Pb2Bi2STe4 (space group R3m) | rVV10 | cell volume per atom: 35.0 Å³ per atom
Lu₃SSb₂ (space group P3̄m1), on the lattice of Sc3Sb2S | hybrid DFT (HSE06) | electronic density of states near the Fermi level (within about 0.2 eV): 0.214 states/eV per atom
O₂PbV (space group R3̄m), -1% uniaxial strain along [11-20] | DFT (r2SCAN) | net magnetic moment μ: 0.45 μ_B/atom
Br₆NiSr (space group R3̄m) | SCAN | E_form: -1.17 eV/atom
Ti₂WZn (space group Fm3̄m) | r²SCAN+SOC | E_form: -0.08 eV/atom
Al₃GaO₈Zn₂ (space group R3̄m) | PET-MAD-S 1.6 (machine-learned potential) | arithmetic mean of the Voigt and Reuss shear moduli: 100.1 GPa | E_VRH: 256.0 GPa | c11: 343.3 GPa | c12: 118.9 GPa | c13: 105.5 GPa | c33: 389.7 GPa
HMgPRa (space group P3m1), +0.5% biaxial strain in the (0001) plane | HSEsol | calculated minimum direct band gap: 3.012 eV | energy relative to the unstrained structure: 0.357 meV/atom | mean biaxial stress (tension positive): 0.580 GPa
MoAs2 (space group C2/m), +3% uniaxial strain along [001] | hybrid DFT (HSE06) | cell volume per atom: 16.8 Å³ per atom [measured: unstrained MoAs2 (C2): volume 16.77 Å³/atom (diffraction)]
HLaTe₂ (space group P2₁/m) | r²SCAN+D3(BJ) | average electron effective mass: 0.88 m0
Hf2ZrTiSi2 (space group Fmm2) | optB86b-vdW | electronic density of states near the Fermi level (within about 0.2 eV): 0.489 states/eV per atom
CaPbTe2 (space group P4/mmm) | DFT (LDA) | average electron effective mass: 0.12 m0
PtB (space group P63/mmc) | DFT (r2SCAN) | electronic density of states near the Fermi level (within about 0.2 eV): 0.477 states/eV per atom | mean Fermi speed: 5.720 10⁵ m/s
IN₃Rb₂ (space group P4/mbm) | DFT (r2SCAN) | cell volume per atom: 26.5 Å³ per atom
Ag₂Br₆GeSn (space group R3), -4.5% uniaxial strain along [0001], other dimensions held | hybrid DFT (HSE06) | lowest zone-center optical phonon frequency (negative if imaginary): 24.46 cm-1
Ag₂BeGeSeTe₃ (space group P1), +1.5% biaxial strain in the (001) plane | hybrid DFT (HSE06) | calculated minimum direct band gap: 1.321 eV | energy relative to the unstrained structure: 1.970 meV/atom | mean biaxial stress (tension positive): 0.768 GPa
Hf₂In₂O₇ (space group C2/m) | TM (remark: doubtful: it includes the strain energy of another functional's geometry) | E_form: -2.57 eV/atom
Ga₃HfPt₃Zr₂ (space group Amm2) | DFT (r2SCAN) | cell volume per atom: 17.5 Å³ per atom
AgAsCl₆Cs (space group C2) | hybrid DFT (HSE06) | E_form: -0.88 eV/atom
Li₂BaSiO₄ (lithium barium orthosilicate) (space group I4̄2m) | DFT (r2SCAN) | lowest zone-center optical phonon frequency (negative if imaginary): 128.4 cm-1 | direction-averaged optical dielectric constant: 2.996 | static refractive index n(0) averaged over directions: 1.731 | optical birefringence (extraordinary minus ordinary): 0.019
AgAlNi₂O₄ (space group I4̄2m), -1.2% biaxial strain in the (110) plane | SevenNet-l3i5 (machine-learned potential) | cell volume per atom: 12.5 Å³ per atom
AuCdLaSb₂ (space group P3m1) | hybrid DFT (HSE06) | c13: 33.20 GPa | c33: 71.42 GPa | c44: 17.62 GPa | ν_H: 0.295 | aggregate compressional wave velocity V_P: 3.405 km s⁻¹ | shear sound speed (polycrystalline): 1.835 km s⁻¹
CaSc₃ (space group P6̄m2) | DFT (r2SCAN) (remark: doubtful) | phonon-limited basal-plane resistivity at room temperature: 86.09 micro-ohm cm | phonon resistivity ρ_ph parallel to c at room temperature: 182.8 micro-ohm cm | electron-phonon mass enhancement parameter λ: 0.330 | electron mean free path at room temperature: 2.675 nm
O3-type sodium cobalt oxide, +2% biaxial strain in the (0001) plane | DFT (r2SCAN) | energy relative to the unstrained structure: 8.787 meV/atom | mean biaxial stress (tension positive): 7.558 GPa
CdS₂Se₂Zn₃ (space group Cm) | vdW-DF2 | cell volume per atom: 25.2 Å³ per atom